Formula & Symmetry & System & Functional & Remark & Result & experiment \\
\hline
NbRuP (010) surface & Pnma, no. 62 & slab thickness = 7.4 Å & GGA-PBEsol & - & surface energy 2.93 J/m2 & - \\
BaSr₂Pd (001) surface & Cmcm, no. 63 & slab thickness = 20.7 Å & r²SCAN & - & density of states within about 0.2 eV of the Fermi level 0.703 states/eV per atom & - \\
Sb₄SiSe₈ & F4̄3m, no. 216 & - & r²SCAN & - & volume 29.4 Å³/atom & - \\
Y₄ScCu₅ & P4/mmm, no. 123 & - & HSE & - & calculated band gap 0.00 eV & - \\
Sr₂Pd₄ZnP₃ & C222, no. 21 & substitutional Li impurity at the Pd site (site 1 of 3), site fraction 1/12 & r2SCAN+SOC & doubtful: it includes the strain energy of another functional's geometry & substitution energy -0.34 eV & - \\
HfCrRuAl (110) surface & F4̄3m, no. 216 & slab thickness = 19.8 Å & MACE-MPA-0 (machine-learned potential) & - & surface energy 1.75 J/m2 & - \\
CaZn & Pm-3m & (110) surface, 5.1 Å film & r²SCAN & - & mean distance to the nearest neighbour 2.977 Å; distance between the film's outermost nuclei 2.866 Å; shortest distance between two atoms 2.977 Å & - \\
ordered W₀.₅Mo₀.₅Ge₂ (110) surface & P4/mmm, no. 123 & slab thickness = 11.7 Å & GGA-PBEsol & - & surface energy 1.96 J/m2 & - \\
NiAgCuAl₄ & Pm, no. 6 & - & mBEEF & - & calculated band gap 0.00 eV & - \\
SrAl2S4 & I422 & - & HSE & - & volume 23.6 Å³/atom & - \\
HfPdSi & P31m, no. 157 & neutral Si monovacancy (next to 3 Hf and 6 Pd), 27-atom host supercell & r2SCAN+rVV10+SOC & doubtful: the average over energy may be far from the value at the Fermi level itself, and can even change the other way & density of states within about 0.4 eV of the Fermi level 0.368 states/eV per atom & - \\
Ag₂In (100) surface & Pnma, no. 62 & slab thickness = 11.9 Å & rev-vdW-DF2 & - & calculated band gap 0.00 eV & - \\
IGZO & Cmcm, no. 63 & substitutional Pb impurity at the Ga site, site fraction 1/4 & SG4 & - & calculated widest gap near the Fermi level 0.788 eV; calculated gap between filled and empty levels 0.000 eV & undoped InGaZnO4 (R-3m): band gap 3.27 eV (powder, optical gap) \\
ZrPd2Ag & P4/mmm & (110) surface, 4.8 Å film & HSE & doubtful & work function 4.11 eV & - \\
Nb2Mn3Pd & P63/mmc & Li substituting for Pd, 1 in 6 & r²SCAN & - & lattice constant a 4.756 Å; lattice constant c 8.300 Å; mean distance from the doped site to its 12 nearest neighbours 2.640 Å; change in volume per atom -0.720 % & - \\
Ga₅PAs₃Sb (010) surface & Cm, no. 8 & slab thickness = 8.1 Å & LDA & - & ionization energy 5.02 eV & - \\